With r²SCAN, we obtain for BiZn2VO6 (space group P-1) a net magnetic moment μ of 0.00 μB/atom. Calculations on Zr3TaN2 (space group Cmcm) with r2SCAN, from the optical spectrum yield a free-carrier plasma frequency ωp of 4.15 eV. Calculations on MgVO₃ (space group #63) with r²SCAN yield an E_form of -2.83 eV per atom. Calculations on Li5NbO5 (space group C2/m) with HSE06 yield a calculated minimum direct band gap of 4.88 eV, a ρ_calc of 3.26 g/cm^3 and an energy above the convex hull of competing phases of 6 meV atom⁻¹. Calculations on a (100)-oriented surface of Ti₃Cu₂O (space group #213) with r2SCAN+rVV10 yield a WF of 3.85 eV. With r2SCAN0, we obtain for La₂Si₃O₉ (space group #2) an E_form of -3.33 eV per atom. Calculations on Ba₂CuTeO₆ (space group #12) with r2SCAN+U yield a V/N of 14.2 Å³ per atom. Experiment gives Ba2CuTeO6 (I4/m) a volume of 13.50 Å³/atom (diffraction). With r2SCAN+DMFT at 600 K with J = 1.15 eV, paramagnetic, with an assumed rate for phonons, we obtain for cubic perovskite SrFeO3 (space group Pm-3m) (j: 1.15, double counting: following, bands: r2scan, kelvin: 600) a paramagnetic ρ_DMFT(600 K) of 503 uOhm cm and a paramagnetic-state thermoelectric power at 600 K from dynamical mean-field theory of -2 μV K⁻¹. With r2SCANh, we obtain for Cu₂CdSiSeS₃ (space group #8) an E_form of -0.64 eV per atom. With r²SCAN, we obtain for CaCu₄P₂ (space group #14) a V/N of 14.8 Å³ per atom. With r²SCAN, we obtain for Cu2MgSiSeS3 (space group Pmn21) (temperature: 300) a κL along the highest-κ direction at room temperature (r2SCAN, BTE) of 4.26 W/(m K), a r2SCAN-BTE orientationally averaged lattice thermal conductivity at room temperature in the isotopically pure limit of 3.72 W/(m K), a proportion of heat-carrying phonon scattering due to four-phonon interactions in an r2SCAN BTE calculation at room temperature of 12.7 %, a Λ50 at room temperature (phonon BTE, r2SCAN) of 136.3 nm, a κ_lat along the a axis at room temperature from the phonon Boltzmann equation in r2SCAN of 4.26 W/(m K) and a lattice thermal conductivity along the b axis at room temperature (BTE, r2SCAN) of 2.95 W/(m K). Calculations on NaCu₃S₃ (space group #148) with r²SCAN yield a net magnetic moment μ of 0.00 μB/atom. Calculations on CoPd₅ (space group #65) with r²SCAN yield a maximum magnetic moment on an individual atom of 2.36 Bohr magnetons, a magnetic polarization J of 0.53 T, a modulus of the electron spin polarization P(EF) of 53 % and a magnetic energy difference ΔE = E_other − EFM (lowest-energy other order) of 61 meV per magnetic atom. Calculations on chalcopyrite zinc silicon arsenide with r2SCAN+rVV10 yield a κ_lat along the a axis at room temperature from the phonon Boltzmann equation in r2SCAN of 23.58 W/(m K), a lattice thermal conductivity along the b axis at room temperature (BTE, r2SCAN) of 23.58 W/(m K), a c-axis κ_lat at room temperature from first-principles Boltzmann transport (r²SCAN) of 21.09 W/(m K), a Λ50 at room temperature (phonon BTE, r2SCAN) of 275.0 nm, a r2SCAN-BTE orientationally averaged lattice thermal conductivity at room temperature in the isotopically pure limit of 23.67 W/(m K) and a four-phonon contribution to the total scattering rate of heat-carrying phonons at room temperature (dispersion-corrected r2SCAN) of 10.2 %. In experiments on ZnSiAs2 (I-42d), the thermal conductivity is 14 W/(m K) (300 K) and the thermal conductivity is 14 W/(m K) (298 K). Calculations on Ca₇Tl₃O₂ (space group #65) with vdW-DF-cx yield a V/N of 22.9 Å³ per atom. With r2SCANh, we obtain for Ba₃WO₆ (tribarium tungstate) (space group #225) an electronic part of the relative permittivity (εel) of 4.01, a lowest Γ-point optical vibrational wavenumber of -173 cm⁻¹ and a highest optical phonon frequency for q → 0 including the nonanalytic term of 865 cm⁻¹. Calculations on MnFeGaO₄ (space group #74) with derived from displacements and Berry phases for the dielectric response (r2SCAN+U) yield a mean polar phonon frequency of 342 cm⁻¹. Calculations on YTh₃ (space group #221) with PBEsol yield a lowest principal resistivity ρ_min at room temperature (phonon scattering only) of 32.80 uOhm cm, a ratio of the largest to the smallest principal resistivity of 1.00, a phonon-limited electrical resistivity at 77 K from the Ziman formula of 7.18 uOhm cm, a phonon-limited temperature coefficient of resistivity α (300 K) of 0.341 % per K, an electron mean free time in the Drude model at room temperature of 5.7 fs and a DFT-PBEsol intraband plasma frequency of 5.12 eV. With r2SCAN+rVV10, we obtain for monoclinic cobalt diantimonide (temperature: 300) a proportion of heat-carrying phonon scattering due to four-phonon interactions in an r2SCAN BTE calculation at room temperature of 3.2 % and a Λ50 at room temperature (phonon BTE, r2SCAN) of 90.0 nm. With r²SCAN, we obtain for YCu₂Te₃ (space group #12) a V/N of 27.6 Å³ per atom. Calculations on Pd₄Zn (space group #166) with r²SCAN yield a ρ_calc of 11.14 g/cm^3, an energy above the convex hull of competing phases of 77 meV atom⁻¹, an atomization energy per atom of 3.79 eV per atom and a N(EF) of 0.72 per eV per atom. With HSE06, on the structure from r2SCANh, we obtain for CuAlGeSe4 (space group I-4) an optical dielectric constant ε∞ calculated with HSE06 of 7.08. With r²SCAN, we obtain for the (0001) surface of Y2Co2I (space group P63/mmc) a surface energy σ of 0.32 J m-2. Calculations on SrZnCo(PO₄)₂ (space group #2) with Boltzmann equation in r2SCAN+U (remark: without scattering by spins) yield a κ_lat anisotropy ratio (max/min) at room temperature from BTE calculations using r2SCAN with a Hubbard U correction of 1.25, a lattice thermal conductivity κl along the lowest-conductivity direction, calculated with r²SCAN+U at room temperature of 2.00 W/(m K) and a Tr(κph)/3 at room temperature from the phonon Boltzmann equation at the r2SCAN+U level of 2.24 W/(m K).